Formula & Symmetry & Case & Functional & Remark & Result & experiment \\
\hline
cubic RbBr & Pm3̄m, No. 221 & - & r2SCAN meta-GGA & - & mean atomic volume 35.2 A^3/atom & RbBr (Fm-3m): volume 40.65 Å³/atom (diffraction) \\
monoclinic HfSeTe & C2/m, No. 12 & - & PBE+D3(BJ) & - & lattice constant a 14.24 Å; unit-cell edge length b 3.805 Å; c 6.589 Å; crystal density 7.958 g/cc; average nearest-neighbor distance 2.733 Å; lattice angle β of the conventional cell 115.8 deg & - \\
cubic ZrCoP & F4̄3m, No. 216 & - & DFT (PBEsol) & - & harmonic mean of the directional hole effective masses 1.217 m_e; arithmetic mean of the Voigt and Reuss shear moduli 89.27 GPa; VRH Young's modulus 230.4 GPa; single-crystal elastic constant C11 319.8 GPa; single-crystal elastic constant C12 115.4 GPa & - \\
cubic PbSrTi₂O₆ & Fm3̄m, No. 225 & - & DFT (PBEsol) & - & calculated lowest direct bandgap 1.912 eV & - \\
tetragonal Pb₂CGe & P4̄m2, No. 115 & - & optB88-vdW & - & ΔHf 1.00 eV per atom & - \\
rhombohedral Hf₂ZrNb₂N₅ & R3̄m, No. 166 & - & MACE-MPA-0 (machine-learned potential) & - & mean atomic volume 11.5 A^3/atom & - \\
CsInO2 & P63/mmc & at 16 GPa & HSE06@PBE & - & calculated lowest direct bandgap 4.285 eV & - \\
orthorhombic GeS & Pnma, No. 62 & (100) biaxial strain, ε = -1.5% & rev-vdW-DF2 & - & mean atomic volume 20.3 A^3/atom & unstrained GeS (Pnma): volume 20.48 Å³/atom (diffraction) \\
orthorhombic PAsO₄ & Pnma, No. 62 & (100) in-plane biaxial strain of -3%, no out-of-plane cell relaxation & r2SCAN+D3(BJ) & - & energy relative to the unstrained structure 15.19 meV per atom; half-trace of the in-plane stress tensor (compression negative) -6.405 GPa & - \\
trigonal MgCd₂Te₃ & P3m1, No. 156 & uniaxial strain ∥ [112̄0]: -1.2% & DFT (PBEsol) & - & harmonic mean of the directional hole effective masses 0.241 m_e; energy relative to the unstrained structure 0.647 meV per atom; uniaxial stress (tension positive) -0.464 GPa & - \\
tetragonal Fe₆Co₆PtNi & P4mm, No. 99 & uniaxial strain ∥ [100]: +3%, transverse dimensions constant & DFT (PBE) & - & average DOS within approximately ±0.4 eV of the Fermi level 0.851 states/eV per atom; degree of spin polarisation around EF -60.52 %; maximum atom-resolved spin moment 2.847 Bohr magnetons; energy relative to the unstrained structure 7.789 meV per atom; uniaxial stress (tension positive) 6.636 GPa & - \\
trigonal La₃YO₆ & P3m1, No. 156 & (0001) biaxial strain, ε = +0.5% & DFT (PBE) & - & εzz (z normal to the (0001) plane) -0.553 % & - \\
trigonal Ag₂Co₇Sn₃ & P3m1, No. 156 & - & MACE-MPA-0 (machine-learned potential) & - & ΔHf 0.17 eV per atom & - \\
monoclinic SrNi₂S₃O₉ & P2₁, No. 4 & - & PBE+U & - & maximum atom-resolved spin moment 1.810 Bohr magnetons & - \\
monoclinic V₅O₁₂ & C2, No. 5 & - & DFT (PBE) & - & avg. 1NN shell distance (V site) 1.890 Å & - \\
rhombohedral SbGa₃P₄ & R3m, No. 160 & - & GFN1-xTB (tight binding) & - & mean atomic volume 23.6 A^3/atom & - \\
tetragonal GdNi₉Pb₂ & P4/mbm, No. 127 & - & PBE+U & - & magnetization M 0.00 μ_B/atom & - \\
tetragonal Sc₃Si₆N₁₁ & P4bm, No. 100 & same cell size and shape as Y₃Si₆N₁₁ & r2SCAN meta-GGA & - & calculated energy band gap 2.76 eV & - \\
rhombohedral ordered HgSe₀.₂₅Te₀.₇₅ & R3m, No. 160 & - & PET-MAD-S 1.6+D3(BJ) (machine-learned potential) & - & arithmetic mean of the Voigt and Reuss shear moduli 10.07 GPa; VRH Young's modulus 27.99 GPa; single-crystal elastic constant C11 61.44 GPa; single-crystal elastic constant C12 34.70 GPa; single-crystal elastic constant C13 29.63 GPa; single-crystal elastic constant C33 69.86 GPa & - \\
GeSiO4 & P-421m & +2% biaxial strain in the (001) plane & HSE06@PBE & - & calculated lowest direct bandgap 4.731 eV & - \\
TiTe₂ & - & 2D sheet & r2SCAN meta-GGA & - & average in-plane Young's modulus of the sheet 47.20 N/m & - \\
orthorhombic HfGeTi₂O₈ & Pmm2, No. 25 & - & rVV10 & - & ΔHf -2.82 eV per atom & - \\
orthorhombic ordered Hf₀.₅Zr₀.₅NbN₂ & Pmm2, No. 25 & - & PET-MAD-S 1.6 (machine-learned potential) & - & bulk elastic modulus 240 GPa & - \\
orthorhombic Sn₃Zr₃N₈ & Imm2, No. 44 & - & MACE-MPA-0 (machine-learned potential) & without LO-TO splitting & highest Γ-point phonon frequency 637 1/cm & - \\
tetragonal Sr₂ZrSnO₆ & P4/mbm, No. 127 & - & DFT (PBEsol) & - & calculated lowest direct bandgap 2.645 eV & - \\
rhombohedral Bi₂PbSnO₆ & R3̄, No. 148 & - & MACE-MPA-0 (machine-learned potential) & without LO-TO splitting & highest Γ-point phonon frequency 559 1/cm & - \\
rhombohedral ordered Ga₂Sb₀.₅P₂As₀.₅ & R3m, No. 160 & - & r2SCAN meta-GGA & - & average DOS within approximately ±0.2 eV of the Fermi level 0.280 states/eV per atom & - \\
rhombohedral Na₂TaSbO₆ & R3̄, No. 148 & at a pressure of 9 GPa & DFT (PBE) & - & mean atomic volume 11.4 A^3/atom & - \\
trigonal TaCo₃ & P3m1, No. 156 & at a pressure of 5 GPa & EAM (force field) & - & enthalpy difference with respect to the R3̄m structure 63.53 meV per atom & - \\
CaCdPF & P4/nmm & - & r2SCAN meta-GGA & - & crystal density 4.557 g/cc; average nearest-neighbor distance 2.526 Å; lattice constant a 4.105 Å; c 8.754 Å; mean distance between the calcium site and the 4 closest atoms 2.373 Å & - \\
trigonal Ga₃P₂As & P3m1, No. 156 & strained +1.5% in shear between [112̄0] and [0001] & GFN1-xTB (tight binding) & - & energy relative to the unstrained structure 0.507 meV per atom; shear component of the stress tensor 0.473 GPa & - \\
WZ InP & - & - & DFT (PBE) & - & mean atomic volume 26.4 A^3/atom & InP (F-43m): volume 25.03 Å³/atom (diffraction) \\